DFT results

r2SCAN+rVV10 gives orthorhombic magnesium thioaluminate (MgAl2S4) [#31] a formation energy of -1.38 eV per atom.
DD-r2SCANH gives ScAl(OH)6 [R-3] a DD-r²SCANH direct–fundamental gap difference Eg,dir − Eg of 0.24 eV.
DFT-PBE predicts that gadolinium chromate(V) zircon has a total magnetic moment per atom of 1.00 μB/atom. Experimentally, it has a saturation moment per atom of 1.312 μB (powder, 4 K, SQUID magnetometry at 9 T).
DFT-HSE06 gives monoclinic CsSiTe3 [#9] a calculated minimum direct band gap of 1.80 eV.
DFT-r2SCAN predicts that rhombohedral barium tetrahydroaluminate (BaAl2H8) [#166] has a total magnetic moment per atom of 0.00 μB/atom.
PBEsol+DMFT at 600 K predicts that orthorhombic CoEr2BaO5 [#71] (remark: 4f levels left out) has a magnetic-ion contribution to the states at the poorer edge of that gap of 1 %.
r2SCAN+rVV10 predicts that rhombohedral caesium hexachlorotantalate (CsTaCl6) [#148] has a formation energy of -1.92 eV per atom. Measurements on CsTaCl6 (phase not stated) find a formation enthalpy of -1410 kJ/mol (single crystal, 298 K).
DFT-r2SCAN predicts that Pt12Si5 [I4/m] has an atomic volume of 14.8 Å³ per atom.
r2SCAN linear response, Monte Carlo predicts that orthorhombic CoMnRbH6 [#74] (transition: Curie) has a Curie point from linear-response theory of 496 K.
DFT-r2SCAN predicts that orthorhombic Fe10Mo2Ce [#71] has a formation energy of 0.09 eV per atom.
r2SCAN+U predicts that orthorhombic vanadium(II) oxide (VO) [#63] has a density ρ of 5.57 g/cm3 and a formation energy with respect to competing phases of 34 meV/atom. When VO (Fm-3m) is measured, the density is 5.76 g/cm³ (288 to 298 K).
GW (G₀W₀@r2SCAN) predicts that xenotime YPO4 [I41/amd] has a calculated Eg of 9.25 eV. Experiment gives YPO4 (I41/amd) an optical gap of 8.55 eV (powder, 7 K, exciton peak in VUV luminescence excitation spectrum).
optB86b-vdW predicts that trigonal boron(III) fluoride (BF3) [#152] has an atomic volume of 13.4 Å³ per atom. In experiments on BF3 (P-1), the volume is 14.54 Å³/atom (diffraction).
DFT-r2SCAN predicts that Sc6MnBi2 [P-62m] has a formation energy of -0.50 eV per atom.
DFT-PBE predicts that monoclinic manganese(IV) oxide (MnO2) [#10] has a total magnetic moment per atom of 0.00 μB/atom.
r2SCAN+U predicts that orthorhombic FeBa6O7 [#71] has a total magnetic moment per atom of 0.00 μB/atom.
DFT-r2SCAN gives trigonal TKPP (K4P2O7) [#162] a density ρ of 2.71 g/cm3 and a cohesive energy Ec of 4.70 eV per atom. Experimentally, K4P2O7 (phase not stated) has a density of 2.33 g/cm³.
DFT-PBE gives tetragonal Fe4YB4 [#86] a maximum local magnetic moment of 0.21 μ_B, a magnetic polarization J of 0.10 T, a Fermi-level spin polarization magnitude of 67 % and an energetic preference for ferromagnetism over the lowest-lying alternative ordering of 1 meV per magnetic atom.
DFT-r2SCAN gives trigonal CrCsH3 [#152] an atomic volume of 15.9 Å³ per atom.
r2SCAN+U gives orthorhombic Ba2VO6P [#63] a density ρ of 5.08 g/cm3 and a formation energy with respect to competing phases of 175 meV/atom.
DFT-r2SCAN predicts that trigonal V2BiNa3O8 [#147] has a total magnetic moment per atom of 0.00 μB/atom.
DFT-r2SCAN gives cubic Pd2MgGd [#225] a formation energy of -0.73 eV per atom.
DFT-r2SCAN predicts that tetragonal Ir5FeMg2B2 [#127] has a formation energy of -0.49 eV per atom.
DFT-r2SCAN predicts that monoclinic CrMnZnO4 [#15] has a density ρ of 5.37 g/cm3, a formation energy with respect to competing phases of 11 meV/atom and a cohesive energy Ec of 4.92 eV per atom. In the lab, CrMnZnO4 (I41/amd) shows a density of 5180 kg/m³.